Simulation summary

compound	space group	system	functional	remark	result	expt.
RaCuB2O5	#5	Au-on-Cu substitution (Au_Cu), 1/6 substitution	r2SCAN+rVV10	-	total spin magnetic moment of the cell 6 μB; largest single-site spin moment (m_max) 0.680 μB	-
HfZr2MoC4	#12	-	PET-OMat-S (machine-learned potential)	-	average volume per atom 12.1 Å^3/atom	-
Cr3Si-type Nb3Al	-	Lu-on-Nb substitution (Lu_Nb), 16.7% Lu substitution	LDA	-	density of states within about 0.4 eV of the Fermi energy 1.173 states/eV per atom	-
Ag6Mo2O7F3Cl	#156	N-on-O substitution (N_O) (site 2 of 3), 1/14 substitution	HSE06	-	theoretical largest E_g near the Fermi energy 2.659 eV; theoretical HOMO-LUMO gap 0.000 eV	-
H2FePO5	#15	Ni-on-Fe substitution (Ni_Fe), 1/4 substitution	LDA	not the ground state; doubtful	total spin magnetic moment of the cell 14 μB; largest single-site spin moment (m_max) 4.149 μB	-
Sr3Cu2O7	#139	Ba-on-Sr substitution (Ba_Sr) (9-fold site), 1/12 substitution	PBEsol	-	density of states within about 0.4 eV of the Fermi energy 0.589 states/eV per atom	-
(110) Y3CoTe surface	#11	3.5 Å slab	PBEsol	-	surface formation energy 1.10 J m-2	-
VPd14Ga	P4/mmm	neutral Pd vacancy (site 5 of 5), 32-atom cell	r2SCAN+rVV10	-	density of states within about 0.4 eV of the Fermi energy 0.981 states/eV per atom	-
W3GaAl3Ge2	C2	(001) surface, 6.7 Å film	PBEsol	-	surface formation energy 2.23 J m-2	-
(001) MnTe2 surface	#205	6.3 Å slab	HSE06	doubtful: this k-mesh is coarse for a metal	electron work function 4.65 eV	-
(110) Sr3Cu2In4 surface	#12	8.6 Å slab	PBEsol	doubtful: the cells may differ in a second way, such as a distortion that only some of them made, so their differences needn't come from the stated change	electron work function 3.22 eV	-
(110) Au8Zn2Sn surface	#12	7.7 Å slab	mBEEF	doubtful: the cells may differ in a second way, such as a distortion that only some of them made, so their differences needn't come from the stated change	electron work function 4.65 eV	-
(10-11) Y2Pd4Sn surface	#166	3.9 Å slab	PET-OMat-S (machine-learned potential)	-	surface formation energy 1.25 J m-2	-
(001) MgHf2O5 surface	#63	10.4 Å slab	HSE06@PBE	-	theoretical smallest valence-to-conduction band gap at the same k-point 5.376 eV	-
D022 VAl3	I4/mmm	Au substituting for V, 20% Au	r²SCAN	-	density of states within about 0.4 eV of the Fermi energy 0.349 states/eV per atom	-
Ag2CdSiS4	Pmn21	W substituting for Cd, 1 in 4	r²SCAN	-	theoretical largest E_g near the Fermi energy 0.658 eV; theoretical HOMO-LUMO gap 0.156 eV	undoped Ag2CdSiS4 (Pmn21): band gap 2.56 eV (powder, diffuse reflectance)